With WC, we obtain for B2 MnPt (remark: not the ground state) a magnetic moment per atom of 2.22 μB/atom. Calculations on Sr2TiSnO6 (space group I4/m) (+3% uniaxial strain along [001]) with mBJ yield a computed direct band gap of 3.376 eV. In the lab, SrTiO3 (Pm-3m) shows a highest zone-centre phonon of 546 cm⁻¹ (cubic perovskite, earlier experimental reports). With PET-OMat-S (machine-learned potential), we obtain for cubic SrTiO3 (space group Pm-3m) (remark: without LO-TO splitting) a top zone-centre optical mode of 509 cm-1. Calculations on wurtzite MgO (space group P63mc) with PBEsol yield a relative energy E_rel (reference: P42/mnm structure) of -26.42 meV/atom. With PET-OMat-S (machine-learned potential), we obtain for NaS (space group Fm-3m) (at 6 GPa) an enthalpy with the P63/mmc phase taken as zero of 541.4 meV/atom. With PET-OMAD-S (machine-learned potential), we obtain for ordered Ga0.2Al0.8Sb (space group Imm2) (-2.25% biaxial strain in the (010) plane) a cell volume per atom of 28.1 Å³/atom. Calculations on MoSeTe (space group P-3m1) with rVV10 yield an elastic constant C33 of 52.27 GPa, an elastic constant C44 of 13.96 GPa and a Poisson's ratio (Hill) of 0.240. In the lab, InLiTe2 (I-42d) shows a band gap of 1.5 eV (tetragonal, direct). With PBE0@PBE, we obtain for chalcopyrite InLiTe2 a computed direct band gap of 2.884 eV. Calculations on LaMnGa2 (space group P4/mmm) (-1.2% biaxial strain in the (001) plane) with PBEsol yield a (001) out-of-plane strain of 1.186 %. With LDA, we obtain for Pb4SSe3 (space group P-6m2) a computed E_g of 1.00 eV. With HSE06, we obtain for Sn6SSe2Te3 (space group C2/m) (remark: doubtful: the step to a band edge, which was taken from another method's bands, may not hold here) a computed E_g of 0.00 eV. With MACE-MPA-0 (machine-learned potential), we obtain for Pb2NaRbCl6 (space group P4/mmm) (at 1.5 GPa) a cell volume per atom of 34.5 Å³/atom. Calculations on a two-dimensional crystal of ZnCl2 (on the lattice of NiCl2) with HSEsol yield a computed E_g of 6.17 eV. Calculations on Rh5Ga2As (space group Pbam) (+1% biaxial strain in the (100) plane) with PBEsol yield a density of states N(E) averaged over approximately E_F ± 0.4 eV of 0.541 states/eV per atom, a strain energy of 2.427 meV/atom and a mean in-plane stress (negative in compression) of 2.960 GPa. With PBE, we obtain for Ta3N5 (space group Cmcm) (-3% biaxial strain in the (001) plane) a computed direct band gap of 1.498 eV. Calculations on Ga3As2Sb (space group P3m1) (-2% biaxial strain in the (0001) plane) with PBE yield a cell volume per atom of 25.0 Å³/atom.